Crystal  Space group  Case  experiment  Functional  Remark  V/N [Å³/atom]
LiAgPdO₂  Imm2  -  -  DFT-PBE  -  12.7
NaNbO3  R3c  -  volume 11.93 Å³/atom (84 K, diffraction)  PET-OMAD-S (machine-learned potential)  -  12.0
Hf₂Ti₂CN  P2  2 + 2 superlattice  -  DFT-PBEsol  -  14.3
Sn₂Ge₂SSe₂Te  Pm  4 + 4 superlattice  -  DFT (LDA)  -  24.1
Al2Ga2N2PAs  Pm  3 + 3 superlattice  -  MACE-MPA-0 (machine-learned potential)  -  16.0
Ca₂TeSe  P4/mmm  1 + 1 superlattice  -  DFT-PBEsol  -  28.4
HfZrAlAsTe2  Pmm2  1 + 1 superlattice  -  DFT-PBE  -  23.1
Au₃CuSn₂Sb₂  P2  2 + 2 superlattice  -  DFT-PBE  -  23.1
Sr6SnGeO2  P4/mmm  1 + 1 superlattice  -  DFT-r2SCAN  -  26.5
Ga₂Al₂As₃Sb  C2  -  -  PET-MAD-S 1.6 (machine-learned potential)  -  24.3
BaSrZn₂N₂F₂  P2₁/m  2 + 2 superlattice  -  DFT-PBE  -  15.7
Ti₂SiGe  Pmmm  -  -  PET-MAD-S 1.6 (machine-learned potential)  -  15.2
ZnCdSeTe  Pmm2  1 + 1 superlattice  -  AM05  -  28.3
WSiGe  P4/mmm  1 + 1 superlattice  -  SevenNet-0 (machine-learned potential)  -  14.6
InAlSbAs  Pmm2  -  -  SevenNet-0 (machine-learned potential)  -  29.6
La₂SbF₂Br  P4mm  -  -  SevenNet-0 (machine-learned potential)  doubtful: it relaxed to a cell whose proportions differ from the given one's by over 8%  23.4